DFT results

Mg2SnSiN4 in No. 82, sulfur at the nitrogen position (SN), 1/16 substitution by DFT (LDA) => lattice parameter a 4.736 angstrom, c lattice constant 8.879 angstrom, average distance from the dopant site to its nearest neighbor 2.181 angstrom, ΔV/V (per-atom volumes) 4.305 %
GeSi5 in No. 44 by DFT-PBE => lattice parameter a 3.903 angstrom, b 11.71 angstrom, c lattice constant 5.519 angstrom
BiSbSeTe2 in No. 12 by PBE+D3(BJ) => lattice parameter a 19.84 angstrom, b 4.243 angstrom, c lattice constant 7.357 angstrom, D_calc 7.188 g/cm³, average nearest-neighbour interatomic distance 2.997 angstrom, cell angle beta (conventional cell) 97.09 degrees
MgZnO2 in No. 166, lithium at the zinc position (LiZn), 1/8 substitution by DFT-r2SCAN => lattice parameter a 2.983 angstrom, c lattice constant 29.26 angstrom, doped-site bond distance d_avg, averaged over the 6 nearest neighbours 2.144 angstrom, ΔV/V (per-atom volumes) -1.204 %
monoclinic iron phosphate, tin at the iron position (SnFe), 1/4 substitution by DFT-PBEsol => lattice parameter a 5.570 angstrom, b 7.570 angstrom, c lattice constant 9.334 angstrom, doped-site bond distance d_avg, averaged over the 5 nearest neighbours 2.012 angstrom, ΔV/V (per-atom volumes) 1.801 %
WMoTe4 in P-3m1, P substituting for Te (site 2 of 4), 4.17% P by rVV10 => lattice parameter a 3.591 angstrom, c lattice constant 28.20 angstrom, doped-site bond distance d_avg, averaged over the 3 nearest neighbours 2.432 angstrom, ΔV/V (per-atom volumes) -1.381 %
Mo4SeTe7 in Pm by rev-vdW-DF2 => lattice parameter a 6.068 angstrom, b 3.505 angstrom, c lattice constant 13.98 angstrom, cell angle beta (conventional cell) 90.03 degrees
MoAl5 in P6322 by DFT-PBE => lattice parameter a 4.912 angstrom, c lattice constant 8.885 angstrom, D_calc 4.130 g/cm³, average nearest-neighbour interatomic distance 2.756 angstrom, closest atom–atom distance 2.752 angstrom [measured: a = 4.912, c = 8.86 Å (diffraction); MoAl5 (phase not stated): density 3.981 g/cm³ (X-ray)]
NbWSe3Te in No. 6, arsenic at the tellurium position (AsTe) (next to 3 W), 1/4 substitution by PBE+D3(BJ) => lattice parameter a 5.876 angstrom, b 3.354 angstrom, c lattice constant 12.91 angstrom, doped-site bond distance d_avg, averaged over the 3 nearest neighbours 2.565 angstrom, ΔV/V (per-atom volumes) -1.920 %
W3MoS4Se4 in No. 25, chlorine at the selenium position (ClSe) (site 1 of 2), 1/8 substitution by rev-vdW-DF2 => lattice parameter a 3.216 angstrom, b 12.66 angstrom, c lattice constant 5.570 angstrom, doped-site bond distance d_avg, averaged over the 3 nearest neighbours 2.485 angstrom, ΔV/V (per-atom volumes) -1.639 %
Cu2Al3 in No. 166 by DFT-PBE => lattice parameter a 2.834 angstrom, c lattice constant 31.01 angstrom
Cd3SSe2 in No. 146, arsenic at the sulfur position (AsS) (site 2 of 2), 1/4 substitution by DFT-r2SCAN => lattice parameter a 7.409 angstrom, c lattice constant 21.18 angstrom, doped-site bond distance d_avg, averaged over the 4 nearest neighbours 2.599 angstrom, ΔV/V (per-atom volumes) 0.863 %
HfTaCN in P1, Zr substituting for Hf (site 2 of 3), 1 in 6 by DFT-PBEsol => lattice parameter a 3.102 angstrom, b 5.398 angstrom, c lattice constant 8.215 angstrom, doped-site bond distance d_avg, averaged over the 6 nearest neighbours 2.278 angstrom, ΔV/V (per-atom volumes) 0.290 %
Ca2SnO4 in Pbam by DFT-PBEsol => lattice parameter a 5.737 angstrom, b 9.668 angstrom, c lattice constant 3.264 angstrom, D_calc 4.821 g/cm³, average nearest-neighbour interatomic distance 2.154 angstrom, closest atom–atom distance 2.032 angstrom [measured: a = 5.75, b = 9.699, c = 3.266 Å (orthorhombic Pb2PtO4-type, powder XRD, on the paper's own axes)]
cubic Ag2O in Pn-3m by DFT-r2SCAN => lattice parameter a 4.754 angstrom [measured: a = 4.73 Å (cuprite type)]
marcasite-type nickel diarsenide, cobalt at the nickel position (CoNi), 1/8 substitution by DFT-PBEsol => lattice parameter a 4.742 angstrom, b 5.754 angstrom, c lattice constant 3.495 angstrom, doped-site bond distance d_avg, averaged over the 6 nearest neighbours 2.321 angstrom, ΔV/V (per-atom volumes) -0.578 %
HfZr3C4 in P4/mmm by DFT-PBEsol => lattice parameter a 3.291 angstrom, c lattice constant 9.311 angstrom
Mn2SSe in No. 166 by DFT-PBEsol => lattice parameter a 3.658 angstrom, c lattice constant 17.68 angstrom
Ga15FeSe16 in No. 156 by PBE+D3(BJ) => lattice parameter a 7.574 angstrom, c lattice constant 15.54 angstrom
Ta6CN2 in P312 by DFT-PBEsol => lattice parameter a 5.299 angstrom, c lattice constant 4.904 angstrom
YTaW4 in No. 216, niobium at the tantalum position (NbTa), 1/4 substitution by DFT-PBEsol => lattice parameter a 7.586 angstrom, doped-site bond distance d_avg, averaged over the 16 nearest neighbours 3.182 angstrom, ΔV/V (per-atom volumes) 0.086 %
ilmenite potassium metaantimonate, silver at the potassium position (AgK), 1/8 substitution by DFT-r2SCAN => lattice parameter a 5.394 angstrom, c lattice constant 18.41 angstrom, doped-site bond distance d_avg, averaged over the 6 nearest neighbours 2.771 angstrom, ΔV/V (per-atom volumes) 0.444 %
Co3Al2GeO8 in No. 44 by DFT-PBEsol => lattice parameter a 5.565 angstrom, b 5.800 angstrom, c lattice constant 8.306 angstrom
W2MoSi6 in No. 69, germanium at the silicon position (GeSi) (next to 3 Mo, 5 Si and 2 W), 1/18 substitution by DFT-r2SCAN => lattice parameter a 4.549 angstrom, b 7.829 angstrom, c lattice constant 13.65 angstrom, doped-site bond distance d_avg, averaged over the 10 nearest neighbours 2.642 angstrom, ΔV/V (per-atom volumes) 0.672 %
Sn2S3Se in No. 156, arsenic at the sulfur position (AsS) (site 3 of 3), 1/12 substitution by PBE+D3(BJ) => lattice parameter a 3.706 angstrom, c lattice constant 11.83 angstrom, doped-site bond distance d_avg, averaged over the 3 nearest neighbours 2.722 angstrom, ΔV/V (per-atom volumes) 0.252 %
InTaS2Se2 in No. 6, cadmium at the indium position (CdIn), 1/4 substitution by PBE+D3(BJ) => lattice parameter a 5.866 angstrom, b 3.533 angstrom, c lattice constant 6.698 angstrom, doped-site bond distance d_avg, averaged over the 5 nearest neighbours 2.691 angstrom, ΔV/V (per-atom volumes) -1.095 %
wurtzite gallium nitride in No. 186, oxygen at the nitrogen position (ON), biaxial ε_∥ = +2% on (0001), 4.17% O by DFT-PBEsol => lattice parameter a 3.245 angstrom, c lattice constant 5.161 angstrom, doped-site bond distance d_avg, averaged over the 4 nearest neighbours 2.047 angstrom, ΔV/V (per-atom volumes) 0.481 %
In2GaP3 in Imm2 by DFT-PBEsol => lattice parameter a 4.042 angstrom, b 12.15 angstrom, c lattice constant 5.743 angstrom, D_calc 4.619 g/cm³, average nearest-neighbour interatomic distance 2.420 angstrom, closest atom–atom distance 2.354 angstrom
Cd4SSe2Te in No. 156, mercury at the cadmium position (HgCd) (next to 1 S and 3 Se), 1/16 substitution by DFT-PBEsol => lattice parameter a 4.333 angstrom, c lattice constant 14.19 angstrom, doped-site bond distance d_avg, averaged over the 4 nearest neighbours 2.638 angstrom, ΔV/V (per-atom volumes) 0.213 %
LaYAl2O6 in R32, Ti substituting for Y, 1 in 4 by DFT-PBE => lattice parameter a 5.341 angstrom, c lattice constant 13.03 angstrom, doped-site bond distance d_avg, averaged over the 3 nearest neighbours 2.060 angstrom, ΔV/V (per-atom volumes) -0.557 %
Ga4Al2N3P3 in No. 8, carbon at the nitrogen position (CN) (site 2 of 3), 11.1% C substitution by DFT-PBEsol => lattice parameter a 13.03 angstrom, b 3.444 angstrom, c lattice constant 8.427 angstrom, doped-site bond distance d_avg, averaged over the 4 nearest neighbours 2.020 angstrom, ΔV/V (per-atom volumes) -0.022 %
Hf4CN3 in No. 221, titanium at the hafnium position (TiHf) (next to 6 N), 1/16 substitution by DFT-r2SCAN => lattice parameter a 4.530 angstrom, doped-site bond distance d_avg, averaged over the 6 nearest neighbours 2.267 angstrom, ΔV/V (per-atom volumes) -0.741 %